Calculated properties

| Crystal | Symmetry | experiment | Method | Volume [Å³ per atom] |
|---|---|---|---|---|
| Y2ScNi2Bi5 | I-4m2 | - | r2SCAN+rVV10 | 24.6 |
| InAl3N4 | Pc, no. 7 | - | r2SCAN meta-GGA | 11.5 |
| Li4Mn4CN2S | P4/mmm, no. 123 | - | r2SCAN meta-GGA | 11.5 |
| rhombohedral Bi2Te3 | - | volume = 33.87 Å³/atom (diffraction) | optB86b-vdW | 34.7 |
| Ge3SiTe5 | P3m1, no. 156 | - | r2SCAN+rVV10 | 27.4 |
| CaFe2O4 | P21, no. 4 | - | HSE06 hybrid DFT | 14.2 |
| CuTiMoS4 | Imma, no. 74 | - | r2SCAN meta-GGA | 17.9 |
| Mg3GeO5 | P4/nmm, no. 129 | - | r2SCAN meta-GGA | 11.1 |
| Al3B | R-3m, no. 166 | - | r2SCAN meta-GGA | 15.1 |
| Hf2N2S | Immm | - | HSE06 hybrid DFT | 16.6 |
| NiCuCd2Zn2 | P4mm, no. 99 | - | r2SCAN+rVV10 | 14.7 |
| Nb3Mn3GeSiB | P-6, no. 174 | - | r2SCAN meta-GGA | 13.8 |
| GeSb2Se7 | P-1, no. 2 | - | r2SCAN+rVV10 | 29.7 |
| Ge2MoO7 | C2 | - | r2SCAN meta-GGA | 13.1 |
| CsCeCdSe3 | Cmcm | volume = 32.91 Å³/atom (153 K, diffraction) | r2SCAN+rVV10 | 32.9 |
| ZrP2O5F4 | P21/m, no. 11 | - | r2SCAN+rVV10 | 13.3 |